zinc-blende AlAs in F-43m (-0.5% uniaxial strain along [001]) was studied in PBE+D3(BJ), where its volume equals 23 Å³/atom. Experiment gives unstrained AlAs (F-43m) a volume of 22.67 Å³/atom (diffraction).
Within DFT-LDA, Sn2BaSb2 in P-3m1, No. 164 is found to have a volume of 33 Å³/atom.
Within MACE-MPA-0 (machine-learned potential), AlLiO2 in I4_1/amd, No. 141 is found to have a volume of 8 Å³/atom. When AlLiO2 (P41212) is measured, the volume is 10.43 Å³/atom (345 K, diffraction).
antiperovskite AlSc3C was studied in MS2, where its volume equals 18 Å³/atom.
Within GGA-PBE, rock-salt ScAs in Fm-3m, No. 225 (at 15 GPa) is found to have a volume of 18 Å³/atom. In experiments on ScAs (Fm-3m) at ambient pressure, the volume is 20.39 Å³/atom (diffraction).
MgZnO2 in P-4m2 was studied in PET-OMat-S+D3(BJ) (machine-learned potential), where its volume equals 12 Å³/atom.
ordered Ga0.5Al0.5N in R3m, No. 160 (-1.6% biaxial strain in the (0001) plane) was studied in GGA-PBEsol, where its volume equals 11 Å³/atom.
ZnBaSbF in P4/nmm, No. 129 was studied in GGA-PBEsol, where its volume equals 23 Å³/atom. Experiment gives ZnBaSbF (P4/nmm) a volume of 24.08 Å³/atom (293 K, diffraction).
SnOS in P2_13, No. 198 was studied in DFT-LDA, where its volume equals 15 Å³/atom.
Within PET-OMAD-S (machine-learned potential), δ-SnAu (+2% biaxial strain in the (11-20) plane) is found to have a volume of 23 Å³/atom. In experiments on unstrained SnAu (P63/mmc), the volume is 22.35 Å³/atom (diffraction).
Within PET-OMat-S (machine-learned potential), PtGeO2 in R-3m, No. 166 is found to have a volume of 13 Å³/atom.
Within PET-OMat-S (machine-learned potential), SiGe in P-3m1 is found to have a volume of 22 Å³/atom.
Within GGA-PBEsol, ZrCo2Si2 in I4/mmm, No. 139 is found to have a volume of 13 Å³/atom.
Li2O in Fm-3m was studied in revPBE, where its volume equals 9 Å³/atom. In experiments on Li2O (Fm-3m), the volume is 8.26 Å³/atom (diffraction).
Within GGA-PBEsol, Ag2CuAl in I-4m2 is found to have a volume of 15 Å³/atom.
Al4Os3Co in Im-3m, No. 229 was studied in PET-OMAD-S (machine-learned potential), where its volume equals 13 Å³/atom.